Simulation summary

PBE predicts that the (11$\bar{2}$0) surface plane of CuPt-type Ga$_2$AsSb (10.6 Å film) has an average nearest-neighbor distance of 2.528 Å, a distance between the top and bottom atomic planes of the slab of 9.281 Å and a minimum distance between any two atoms of 2.455 Å. r²SCAN+D3(BJ) predicts that a neutral $\mathrm{V_{W}}$ center in WTaS$_3$Se (space group P3m1, no. 156) (24-atom cell) has a mean outward displacement of first-shell atoms from the defect site of 0.026 Å and a maximum host-atom displacement Δr$_{max}$ of 0.145 Å. PBE gives the (11$\bar{2}$0) surface plane of Al$_2$InSb$_3$ (space group P3m1, no. 156) (4.5 Å film) an average nearest-neighbor distance of 2.682 Å, a distance between the top and bottom atomic planes of the slab of 3.131 Å and a minimum distance between any two atoms of 2.645 Å. GFN1-xTB (tight binding) gives a neutral $\mathrm{O_{i}}$ center in Ge (space group R$\bar{3}$m, no. 166) (under +1.6% of biaxial strain in the (111) plane, 32-atom cell) (remark: doubtful) a calculated energy gap between occupied and unoccupied states of 0.042 eV. r²SCAN predicts that Be$_2$MgB$_2$O$_6$ (space group Pnnm, no. 58) (remark: doubtful: it includes the strain energy of another functional's geometry) has a ΔH$_{mix}$ relative to Mg$_3$B$_2$O$_6$ (Pnnm) and Be$_3$B$_2$O$_6$ (Pnnm) of 97.89 meV atom⁻¹. PBEsol predicts that the (100) surface of Au3In (space group Pmmn) (9.4 Å film) has an average DOS within approximately ±0.2 eV of the Fermi level of 0.383 states/eV per atom. r²SCAN gives a neutral $\mathrm{F_{i}}$ center in ZnCdMg$_2$O$_4$ (space group P4/mmm, no. 123) (32-atom cell) (remark: doubtful) a net spin magnetisation per cell of 0.360 Bohr magnetons and a max. atomic spin moment m$_s$ of 0.150 Bohr magnetons. r²SCAN+D4 gives a neutral $\mathrm{Sb_{K}}$ center in K$_2$Sb$_4$S$_7$ (space group C2/c, no. 15) (26-atom cell, from the pure elements) (remark: doubtful: it includes the strain energy of another functional's geometry) an energy of formation of 3.4 eV. PBE+D3(BJ) predicts that a $\mathrm{Zn_{In}}$ center in Ga$_3$InS$_4$ (space group P3m1, no. 156) (1 in 4) has an energy of substitution of 0.6 eV. r²SCAN gives the (100) surface of Co2ZrSi2 (space group I4/mmm) (3.7 Å film) an average DOS within approximately ±0.2 eV of the Fermi level of 0.770 states/eV per atom. r²SCAN+D4 predicts that AlSe (space group C2/m, no. 12) has a mean atomic volume of 27 Å^3/atom. LDA gives the (010) surface plane of PtHfSi$_2$ (space group Pmc2$_1$, no. 26) (6.8 Å film) an average DOS within approximately ±0.2 eV of the Fermi level of 0.651 states/eV per atom. PET-MAD-S 1.6+D3(BJ) (machine-learned potential) predicts that BiSbSeTe$_2$ (space group R3m, no. 160) (remark: without LO-TO splitting) has an ω$_{max}$(Γ) of 176 cm⁻¹. PBEsol predicts that CaAu2Si2 (space group Fmmm) has an average DOS within approximately ±0.4 eV of the Fermi level of 0.295 states/eV per atom. r²SCAN gives the (11-20) surface of MgY2C2 (space group P-6m2) (3.7 Å film) (remark: doubtful: it includes the strain energy of another functional's geometry) a surface energy of 0.9 J m⁻². PBEsol gives GaAlIn6Se8 (space group P-42m, #111) a ΔE$_f$ of -0.5 eV atom⁻¹. r²SCAN+D3(BJ) gives the (110) surface plane of NaH (space group Fm$\bar{3}$m, no. 225) (10.2 Å film) a valence band maximum below the vacuum level of 4.4 eV. PBE predicts that Ta6AuSb (space group Pm-3) (remark: doubtful: the cell and its end members may not have kept one structure) has a ΔH$_{mix}$ relative to Ta$_3$Sb (Pm$\bar{3}$n) and Ta$_3$Au (Pm$\bar{3}$n) of 40.12 meV atom⁻¹. r²SCAN+D3(BJ) gives the (0001) surface of Li3Ga2 (space group R-3m) (9.2 Å film) an average DOS within approximately ±0.2 eV of the Fermi level of 0.428 states/eV per atom. PBE predicts that Be$_2$Si$_2$As$_3$P (space group Pm, no. 6) has an average DOS within approximately ±0.4 eV of the Fermi level of 0.064 states/eV per atom. LDA gives GaAgOSe (space group R3m, no. 160) an average DOS within approximately ±0.4 eV of the Fermi level of 0.265 states/eV per atom. PBE predicts that W$_2$S$_3$Se (space group P3m1, no. 156) has a calculated maximum bandgap in the neighbourhood of the Fermi energy of 0.822 eV and a calculated energy gap between occupied and unoccupied states of 0.822 eV. PBE predicts that the (11$\bar{2}$0) surface plane of ZnMgO$_2$ (space group R$\bar{3}$m, no. 166) (6.1 Å film) has an electron affinity of 4.1 eV. PBE0 predicts that a $\mathrm{Cd_{Au}}$ center in P-AuBr (under +1.2% of biaxial strain in the (001) plane, 12.5% Cd) (remark: doubtful) has a net spin magnetisation per cell of 0.500 Bohr magnetons and a max. atomic spin moment m$_s$ of 0.128 Bohr magnetons. r²SCAN gives the (001) surface plane of B1 KF (13.6 Å film) an electron affinity of 0.4 eV. PBEsol predicts that the (101) surface of Bi2O2Se (space group I4/mmm) (7.4 Å film) has an electron affinity of 3.1 eV. PBE gives ferroelectric TaLiO$_3$ (space group R3c, no. 161) an elastic stiffness constant C$_{44}$ of 81.34 GPa, a polycrystalline Poisson's ratio ν (Hill average) of 0.223, a polycrystalline P-wave velocity of 5.639 km/s, a transverse sound velocity v$_t$ of the polycrystalline aggregate of 3.369 km/s and an elastic-constant Debye temperature T$_D$ of 501.7 K. Experimentally, it has a C44 of 96 GPa (single crystal, 298 K, constant electric field), a Poisson's ratio of 0.207 (trigonal, 298 K, Hill average of single-crystal elastic constants), a longitudinal speed of sound of 6.19 km/s (acoustic velocity for backward Brillouin scattering), a transverse speed of sound of 3.6 km/s and a Debye temperature of 452 K (single crystal, diffraction). r²SCAN gives B substituting for C in C (space group Fd-3m) (1 in 54) a lattice parameter a of 3.570 Å, a ⟨d$_{NN}$⟩ (dopant site, 4-fold coordination) of 1.582 Å and a per-atom volume change ΔV/V$_0$ of 0.577 %. SCAN gives BaCaO12Pb2Ti4 (space group Amm2, no. 38) (remark: doubtful: it relaxed to a cell whose proportions differ from the given one's by over 8%) a mean atomic volume of 13 Å^3/atom. LDA predicts that the (11$\bar{2}$0) surface plane of Mg$_4$SSe$_3$ (space group R3m, no. 160) (6.2 Å film) has an average nearest-neighbor distance of 2.449 Å, a distance between the top and bottom atomic planes of the slab of 4.449 Å and a minimum distance between any two atoms of 2.345 Å. LDA gives an atomically thin sheet of 3R-MoS$_2$ (space group R3m, no. 160) (2 layers) (remark: doubtful) a valence band maximum below the vacuum level of 5.6 eV. Measurements on MoS2 (2H monolayer, P63/mmc) find an ionisation energy of 6.02 eV (monolayer, UPS). MACE-MPA-0 (machine-learned potential) predicts that a neutral Zr vacancy in ZrTiN2 (space group R-3m) (28-atom cell, from the pure elements) has an energy of formation of 2.6 eV.